Computed values

Cd2STe in P4/mmm / GGA-PBE / atomic volume 25 Å³/atom
Au2PbP2 in Cmcm / PET-OMAD-S (machine-learned potential) / atomic volume 21 Å³/atom [measured: volume = 20.64 Å³/atom (diffraction)]